r2SCAN meta-GGA run on GaCuPdBa (R3m), under biaxial strain of +3% in the (0001) plane, other dimensions fixed finished: theoretical band gap = 0.00 eV
r2SCAN+rVV10 run on Zn₄N (Pm3̄m) finished: theoretical band gap = 0.00 eV
HSE06 hybrid DFT run on Ag₂BeBr₄ (I4̄2m) finished: theoretical band gap = 3.81 eV
HISS run on NbW4Mo (C2/m), +3% uniaxial strain along [010] finished: theoretical band gap = 0.00 eV
HSE06 hybrid DFT run on calcite-type cadmium(II) carbonate finished: theoretical band gap = 4.45 eV
HSE06 hybrid DFT run on rock-salt SrO (Fm-3m), +1.6% biaxial strain in the (001) plane, other dimensions held finished: theoretical band gap = 4.71 eV [experiment: unstrained SrO (Fm-3m): band gap 5.8 eV]
HSE06+D3(BJ) run on WSSe (R3m) finished: theoretical band gap = 1.48 eV [experiment: WSSe (R3m): optical gap 1.84 eV (film, 1 layer, photoluminescence band centre)]
Hartree-Fock run on HgAg₂Cl₂Br₂ (C2) (remark: doubtful: it relaxed to a cell whose proportions differ from the given one's by over 8%) finished: theoretical band gap = 9.76 eV
HSE06 hybrid DFT run on InGaY4P6 (Cm) finished: theoretical band gap = 0.42 eV
TPSS run on alpha-cristobalite silicon(IV) oxide, +3% [001] uniaxial strain finished: theoretical band gap = 6.00 eV [experiment: unstrained SiO2 (α-quartz, P3121): band gap 8.9 eV]
SOGGA run on AlB2-type hafnium diboride (P6/mmm), ε = +2% along [11̄00], all other strain components zero finished: theoretical band gap = 0.00 eV [experiment: unstrained HfB2 (P6/mmm): band gap 0 eV (a metal, no gap)]
PBEsol+D3(BJ) run on CN (Pnnm), +1% biaxial strain in the (010) plane finished: theoretical band gap = 3.73 eV